Formula  Symmetry  Functional  Remark  Incompressibility [GPa]  observed
InSc4Y3N8  Pmmm  PET-OMat-S (machine-learned potential)  -  165  -
Ga3Sb2As  Imm2  PBE+D3(BJ)  -  55  -
AlInSc4N6  C2/m  PET-OMat-S (machine-learned potential)  -  192  -
RuAsN  Pmn2_1  DFT-PBEsol  -  240  -
cubic CsPbCl3  Pm-3m  DFT-PBEsol  -  25  bulk modulus = 20.5 GPa (cubic perovskite, 323 K, adiabatic, from single-crystal constants, pulse ultrasonic elastic constants)
SnCuAg2  Pmm2  SevenNet-l3i5 (machine-learned potential)  -  87  -
ordered InP0.25As0.5Sb0.25  Amm2  DFT-PBE  -  47  -
ordered Si0.5Ge0.5  P6_3/mmc  DFT-PBE  -  72  -
ordered Ge0.75Sn0.25  P-4m2  GFN1-xTB (tight binding)  -  69  -
YInO3  R3c  MACE-MPA-0 (machine-learned potential)  -  145  -
vacancy-ordered double perovskite cesium hafnium chloride  -  MACE-MPA-0 (machine-learned potential)  -  6  -
gallium phosphide  P-6m2  PET-OMAD-S (machine-learned potential)  -  82  GaP (F-43m): bulk modulus = 88.8 GPa
B2 WTa  -  DFT-PBE  -  246  -
copper  -  CHGNet 0.3.0 (machine-learned potential)  -  171  bulk modulus = 137.1 GPa (300 K, ultrasonic pulse-echo)
In3SrLiP4  P-43m  DFT-PBEsol  -  53  -
hafnium silicate  F-43m  DFT-PBEsol  -  113  -
RuNiCoAl2  I4mm  MACE-MPA-0 (machine-learned potential)  -  164  -
Lu4S5O  Cm  MACE-MPA-0+D3(BJ) (machine-learned potential)  -  82  -
Zn2HgSeTe2  P3m1  WC  -  51  -
ordered Mg0.25Cd0.5Zn0.25O  P3m1  SevenNet-l3i5 (machine-learned potential)  -  105  -
Ga3P2As  P3m1  GFN1-xTB (tight binding)  -  65  -
Ta3W  P4/mmm  DFT-PBE  -  219  -
LuInGa2O6  R3  MACE-MPA-0 (machine-learned potential)  -  154  -
W3NbS8  P-6m2  GFN1-xTB (tight binding)  -  60  -
AgCl  P63mc  MACE-MPA-0+D3(BJ) (machine-learned potential)  -  36  AgCl (Fm-3m): bulk modulus = 46.3 GPa (230 K, derived from single-crystal elastic constants)
NiCo2Fe  P4/mmm  EAM (force field)  -  161  -
Al2Ga2N3P  Pmm2  PET-OMAD-S (machine-learned potential)  -  150  -
GaAlP2  R3m  GFN1-xTB (tight binding)  -  69  -
cubic titanium carbide  -  DFT-PBEsol  -  267  bulk modulus = 242 GPa (NaCl structure, from elastic constants)
ordered CdS0.25Se0.5Te0.25  Pm  Stillinger-Weber (force field)  -  52  -
ordered Zr0.5Ti0.5C  Pmmn  PET-OMAD-S (machine-learned potential)  doubtful: it relaxed to a cell whose proportions differ from the given one's by over 8%  220  -
barium hydride fluoride  F-43m  PET-MAD-S 1.6 (machine-learned potential)  -  42  -